DFT results

formula, space group, case, method, remark, result, measured
LiAsSe2 (110), #12, film thickness 21.6 Å, MACE-MPA-0 (machine-learned potential), -, surface energy 0.08 J/m², -
WSiC2 (11-20), #156, film thickness 9.3 Å, DFT-PBEsol, -, density of states within about 0.2 eV of the Fermi level 0.346 states/eV per atom, -
ReSi, #198, "point defect Ru_Re, sublattice concentration 1/16", PET-OMat-S (machine-learned potential), -, substitution energy -0.62 eV, -
ordered Ge0.5Si2.5N4, #82, "neutral point defect Ge_Si (site 2 of 2), 28 atoms/cell", DFT-PBE, -, mean outward shift of the defect site's first shell of neighbours 0.095 Å; largest shift of a host atom 0.095 Å, -
GeSc4Te7, #164, "neutral point defect V_Sc (site 2 of 2), 36-atom cell, chemical potentials of the pure elements", DFT-PBEsol, doubtful: it includes the strain energy of another functional's geometry, formation energy 4.33 eV, -
rock-salt AgCl (001), #225, film thickness 16.6 Å, DFT (LDA), -, ionization energy 5.75 eV, AgCl (Fm-3m): ionisation energy = 6 eV (photoemission threshold)
InAlO3, #12, -, HSE06@PBE, -, theoretical band gap 4.28 eV, -
W2MoS6, Cm, -, PBE+D3(BJ), -, volume 17.3 Å³ per atom, -
α-cristobalite-like CO2 (100), -, film thickness 4.1 Å, HSE06@PBE, -, ionization energy 9.46 eV, -
Sc2AlN3, -, "(10-10)-oriented film, approximately 8 Å thick, {211} in cubic notation, with lutetium replacing the outermost scandium", DFT-PBEsol, -, theoretical smallest direct gap 0.600 eV, -
Si2N2O (010), #36, film thickness 11.0 Å, DFT-PBEsol, -, electron affinity 3.48 eV, -
Na4SnS4 (001), #114, film thickness 3.5 Å, DFT (LDA), -, ionization energy 5.83 eV, -
MnZnTe2, P-3m1, "(10-10) surface, 10.7 Å film", DFT-PBE, -, surface energy 0.27 J/m², -
NaYF4 (11-20), #166, film thickness 5.9 Å, PBE0@PBE, -, theoretical band gap 8.84 eV, -
AuSn2, Pbca, -, DFT-PBEsol, -, lattice constant a 6.930 Å; lattice constant b 7.028 Å; lattice constant c 11.83 Å; density 10.02 g/cm³; mean distance to the nearest neighbour 2.737 Å; shortest distance between two atoms 2.733 Å, "a = 6.86 Å (oP24, on the paper's own axes), density = 10.07 g/cm³ (ε, orthorhombic)"
MgCdTe2, R3m, "V substituting for Cd, under +0.75% of biaxial strain in the (0001) plane ({111} on the underlying cubic axes), 25% V", TASK, -, net spin moment of the cell 3 μB; largest spin moment on one atom 2.657 μB, -
SrCaF4, R-3m, "In substituting for Ca, under -1.5% of biaxial strain in the (0001) plane ({111} on the underlying cubic axes), 1 in 4", DFT-PBEsol, -, net spin moment of the cell 1 μB; largest spin moment on one atom 0.276 μB, -
moncheite (PtTe2), -, "(11-20)-oriented surface, film thickness 4.1 Å", DFT-PBEsol, -, density of states within about 0.2 eV of the Fermi level 0.594 states/eV per atom, -
B2 PtAl, -, "neutral point defect V_Al, 32 atoms/cell", DFT-PBEsol, -, density of states within about 0.4 eV of the Fermi level 0.353 states/eV per atom, -
Li2ZnGe, #216, -, DFT-PBEsol, -, lattice constant a 6.097 Å, a = 6.114 Å (diffraction)
wurtzite GaN, P63mc, "(10-10) surface, 8.4 Å film", DFT-PBE, -, theoretical band gap 1.49 eV, "bulk GaN (wurtzite, P63mc): band gap = 3.42 eV"
chalcopyrite LiGaSe2, -, -, DFT (LDA), -, electron effective mass 0.23 electron masses, -
SnSi5Ge6, Pm, "neutral Ge vacancy (site 5 of 6), 24-atom cell", DFT-PBE, doubtful, net spin moment of the cell 0.355 μB; largest spin moment on one atom 0.026 μB, -
In3P2Sb, #156, "neutral point defect V_Sb, 24 atoms/cell", DFT-PBEsol, doubtful, net spin moment of the cell 0.441 μB; largest spin moment on one atom 0.045 μB, -
ordered Ta0.25Nb0.75N, #5, -, DFT-PBE, -, theoretical band gap 0.43 eV, -
NbV4Si3, #140, -, DFT (r2SCAN), -, density of states within about 0.4 eV of the Fermi level 0.694 states/eV per atom, -
ordered Hf0.8Zr0.2S2, #12, -, DFT (LDA), -, hole mass (harmonic mean over directions) 0.605 m_e, -
YMo4N5, #123, "neutral point defect V_Mo, 30 atoms/cell", DFT-PBE, -, density of states within about 0.4 eV of the Fermi level 0.532 states/eV per atom, -
LiSbTe2, P-421m, -, SevenNet-0 (machine-learned potential), doubtful: it relaxed to a cell whose proportions differ from the given one's by over 8%, lowest optical phonon at the zone centre (negative if imaginary) 28.81 cm⁻¹, -
ordered In0.75Ga0.25Se, #6, "atomically thin sheet, 2L", HSE03, doubtful, electron affinity 4.40 eV, -
anatase TiO2, -, -, DFT (LDA), -, elastic constant C44 35.10 GPa; Poisson's ratio (Hill average) 0.380; longitudinal speed of sound in a polycrystal 8.055 km/s; transverse speed of sound in a polycrystal 3.543 km/s; elastic Debye temperature 534.8 K, "TiO2 (P42/mnm): longitudinal speed of sound = 9.26 km/s (Voigt-Reuss-Hill average of measured elastic constants); TiO2 (rutile, P42/mnm): Poisson's ratio = 0.278, transverse speed of sound = 5.14 km/s (polycrystal, Hill average from single-crystal data), Debye temperature = 758 K"
VMoB4, #47, "point defect Ti_V, sublattice concentration 1/4", DFT-PBEsol, -, lattice constant a 3.029 Å; lattice constant b 3.111 Å; lattice constant c 5.248 Å; mean distance from the doped site to its 12 nearest neighbours 2.340 Å; change in volume per atom 0.866 %, -